* trigonal In2GaAsSb2 [P3m1, No. 156], +2% uniaxial strain along [1-100]: PBE wavenumber of the lowest-lying optical phonon at the Brillouin zone centre (negative if imaginary) 33.00 cm-1
* carbon, two-dimensional crystal, -1.2% biaxial strain in its plane: PBEsol wavenumber of the lowest-lying optical phonon at the Brillouin zone centre (negative if imaginary) 871.4 cm-1
* WMoS2Se2, two-dimensional crystal: rev-vdW-DF2 wavenumber of the lowest-lying optical phonon at the Brillouin zone centre (negative if imaginary) 115.1 cm-1
* delafossite CuInO2 [R-3m], -3% biaxial strain in the (0001) plane: PBEsol wavenumber of the lowest-lying optical phonon at the Brillouin zone centre (negative if imaginary) 123.0 cm-1
* monoclinic InGaSiO4 [C2/m, No. 12]: MACE-MPA-0 (machine-learned potential) wavenumber of the lowest-lying optical phonon at the Brillouin zone centre (negative if imaginary) -175.8 cm-1
* hexagonal lithium phosphide [P63/mmc, No. 194]: vdW-DF2 wavenumber of the lowest-lying optical phonon at the Brillouin zone centre (negative if imaginary) 124.2 cm-1
* hexagonal Y2Li2MgSn [P-6m2, No. 187]: PET-OMat-S (machine-learned potential) wavenumber of the lowest-lying optical phonon at the Brillouin zone centre (negative if imaginary) 65.24 cm-1
* monoclinic LuGa3O6 [Cm, No. 8]: MACE-MPA-0+D3(BJ) (machine-learned potential) wavenumber of the lowest-lying optical phonon at the Brillouin zone centre (negative if imaginary) 68.21 cm-1
* rhombohedral Sb2SSeTe [R3m, No. 160]: PBE+D3(BJ) wavenumber of the lowest-lying optical phonon at the Brillouin zone centre (negative if imaginary) 48.76 cm-1
* beta-silicon nitride: PBEsol wavenumber of the lowest-lying optical phonon at the Brillouin zone centre (negative if imaginary) 174.0 cm-1, direction-averaged optical dielectric constant 4.311 [experiment: electronic permittivity 4]
* trigonal ordered Hg0.5Zn0.5Se [P3m1, No. 156]: PBEsol wavenumber of the lowest-lying optical phonon at the Brillouin zone centre (negative if imaginary) 28.43 cm-1
* orthorhombic Cs2HgTe2 [Pbam, No. 55], on the lattice of Cs2HgSe2: PBEsol wavenumber of the lowest-lying optical phonon at the Brillouin zone centre (negative if imaginary) 17.03 cm-1, direction-averaged optical dielectric constant 5.642, directionally averaged long-wavelength refractive index 2.375